tetragonal ScCr2Pd9 [P4/mmm]; PBEsol (remark: not the ground state); electronic density of states near the Fermi level (within about 0.4 eV) 1.046 states/eV per atom; spin polarization P close to the Fermi level 42.65 %; maximum spin magnetic moment on a single atom 2.803 Bohr magnetons
orthorhombic LaPSe [Pnma]; HISS+SOC; theoretical min. direct gap 0.623 eV
rhombohedral Ti7TaC4 [R3m], neutral interstitial N atom, 24-atom cell, μ_i = μ_i(pure element); MACE-MPA-0 (machine-learned potential); formation energy -3.8 eV
monoclinic Sc17TiC12 [C2]; r²SCAN; electronic density of states near the Fermi level (within about 0.4 eV) 0.622 states/eV per atom
trigonal CoAg [P-3m1]; r²SCAN; enthalpy of formation 0.3 eV/atom
(101)-oriented tetragonal Ti4WMn5 surface [P4/mmm], d_slab = 11.6 Å; PBEsol; nearest-neighbor distance averaged over all atoms 2.493 Å; extent of the slab's atomic coordinates along the surface normal 10.93 Å; shortest nearest-neighbor distance 2.347 Å
rock-salt KBr, neutral vacancy on the K sublattice, 54 atoms/cell; PBEsol (remark: doubtful: the moment doesn't fit the electron count, so bands are partly filled on this k-mesh); theoretical largest spacing between adjacent energy levels near the Fermi level 4.368 eV; theoretical HOMO-LUMO energy gap ΔE_HL 0.000 eV; vs experiment: undoped KBr (Fm-3m): band gap = 7.4 eV
cubic AgInSn [F-43m]; HSE06; theoretical band-gap energy 0.0 eV
hexagonal NaBa3N [P63/mmc]; r²SCAN; volume per atom 44 Å³ per atom
orthorhombic TaIrSi [Pnma], substitutional Ag impurity at the Ir site, 12.5% Ag-doped; r²SCAN; lattice parameter along the a axis 6.412 Å; lattice parameter b 3.776 Å; cell parameter along the c axis 7.327 Å; average distance from the impurity site to the 4 nearest atoms 2.482 Å; change in average atomic volume 0.776 %
tetragonal ZrNb2Al [P4/mmm], substitutional In impurity at the Al site, site fraction 1/8; PBEsol; electronic density of states near the Fermi level (within about 0.4 eV) 0.944 states/eV per atom
trigonal NbS [P-3m1]; HSE06; electronic density of states near the Fermi level (within about 0.4 eV) 0.510 states/eV per atom